Ti3GaN2 in P63/mmc by AM05 (remark: doubtful: it includes the strain energy of another functional's geometry) → heat of formation -1.48 eV per atom
HfZrV10 in C2/m, +1.6% biaxial strain in the (001) plane by DFT-PBEsol → lowest optical phonon frequency at Γ (imaginary shown as negative) -74.15 cm^-1
Nb₂V₃Zn in #38 by DFT (r2SCAN) → N(E) within ~0.4 eV of EF 1.084 states/eV per atom, max. Γ phonon freq. (computed cell) 286.8 cm^-1, mixing energy relative to V₅Zn and Nb₅Zn in the Cmmm structure 44.66 meV atom⁻¹
LaYSc₂Au₄Si₄ in #12 by DFT (r2SCAN) → lowest optical phonon frequency at Γ (imaginary shown as negative) -104.5 cm^-1
TiIrRhPt in #47, ε_[100] = -1.5%, uniaxial by hybrid DFT (HSE06) → N(E) within ~0.2 eV of EF 0.302 states/eV per atom, average band velocity magnitude at EF 7.163 10⁵ m/s, strain energy per atom 3.737 meV atom⁻¹, σ_uniaxial (tensile > 0) -5.602 GPa
Mg3Te2S in Cc, -0.75% biaxial strain in the (001) plane by DFT (LDA) → strain energy per atom 0.787 meV atom⁻¹, average in-plane stress (tensile positive) -0.583 GPa
ordered La₃CuSi₀.₅Ge₀.₅Se₇ in #143, ε_[1-100] = -2.4%, uniaxial by DFT (r2SCAN) → volume 25.6 Å^3/atom
LiCdPTe₄ in #82 by DFT-PBEsol → volume 32.3 Å^3/atom
AgZnPO₄ in #82, biaxial ε∥ = +1.6%, (001) plane by r2SCAN+D3(BJ) → static relative permittivity 6.7
Ni2Co3Pd in P-6m2, -1.5% biaxial strain in the (11-20) plane by hybrid DFT (HSE06) → calculated band gap Eg 0.00 eV
Ti₆PtAg in #200 by DFT-PBEsol (remark: without LO-TO splitting) → ω_max(Γ) 293 cm^-1
Sr2MgTeO6 in C2/m by DFT-PBEsol → elastic Debye temperature θD 427.8 K
ErCu₄Zn in #216 by hybrid DFT (HSE06) → calculated band gap Eg 0.00 eV
MgPtCuIn in #216 by DFT-PBEsol → N(E) within ~0.2 eV of EF 0.293 states/eV per atom, average band velocity magnitude at EF 11.30 10⁵ m/s, Voigt–Reuss–Hill shear modulus 29.63 GPa, Young's modulus E in the Hill approximation 82.28 GPa, C11 131.4 GPa, C12 118.9 GPa
Ag₄CuIn in #156 by DFT-PBEsol → heat of formation 0.08 eV per atom
Ag₃AuSe₂ in #155, ε_[11-20] = +2%, uniaxial by PET-MAD-S 1.6 (machine-learned potential) → strain energy per atom 0.191 meV atom⁻¹, σ_uniaxial (tensile > 0) 0.239 GPa
Al₃B₂P₃As₂ in #160, biaxial ε∥ = -0.75%, (0001) plane by DFT-PBEsol (remark: without LO-TO splitting) → ω_max(Γ) 735 cm^-1
BaRhAsO₆ in #149, with the lattice vectors of BaRhSbO₆ by HISS → calculated band gap Eg 2.38 eV
Sc₂AlN₃ in #71, ε_[001] = -1.5%, uniaxial by DFT-PBEsol → volume 10.2 Å^3/atom
LiBGeO₄ in #82 by DFT (r2SCAN) → volume 10.0 Å^3/atom; vs experiment: volume 9.99 Å³/atom (diffraction)
KAlO2 in C2 by hybrid DFT (HSE06) → calculated lowest direct bandgap 5.040 eV
Pt₅Cd in #12 by DFT (r2SCAN) → calculated band gap Eg 0.00 eV
full-Heusler MnPd₂Sn by MACE-MPA-0 (machine-learned potential) → heat of formation -0.43 eV per atom
Na₂LiTlI₄ in #65, biaxial ε∥ = +1%, (010) plane by PET-MAD-S 1.6 (machine-learned potential) → volume 34.5 Å^3/atom
Ir₃Zn in #187 by DFT-PBEsol → volume 13.9 Å^3/atom
RbHgBiCl₆ in #149 by r2SCANh → calculated band gap Eg 4.00 eV
KLaZr2O6 in Imm2 by DFT-PBEsol → lowest optical phonon frequency at Γ (imaginary shown as negative) -92.63 cm^-1, ⟨ε∞⟩ 4.902, orientationally averaged refractive index in the long-wavelength limit 2.214
bismuthinite (Bi2S3) in Pnma, +3.6% shear strain between [010] and [100] by r2SCAN+D3(BJ) (remark: without LO-TO splitting) → ω_max(Γ) 307 cm^-1
KLuSe₂ in #164, biaxial ε∥ = -2%, (10-10) plane by DFT (r2SCAN) → lattice constant c 7.651 Å, density 5.633 g/cm3, mean nearest-neighbour distance 2.923 Å, shortest bond length from K to its first coordination sphere 3.264 Å, maximum first-shell bond length around potassium 3.269 Å, ε⊥ (normal to the (10-10) plane) 1.140 %
beta-HfMo₂O₈, biaxial ε∥ = -2%, (001) plane by hybrid DFT (HSE06) → calculated band gap Eg 4.47 eV
Zr2NbC2N in P-3m1 by DFT (r2SCAN) → lattice parameter a 3.257 Å, lattice constant c 7.913 Å, density 7.158 g/cm3, mean nearest-neighbour distance 2.285 Å
Ga₄NP₂As in #121, strained +3.6% in shear between [110] and [001] by DFT (r2SCAN) → calculated band gap Eg 1.01 eV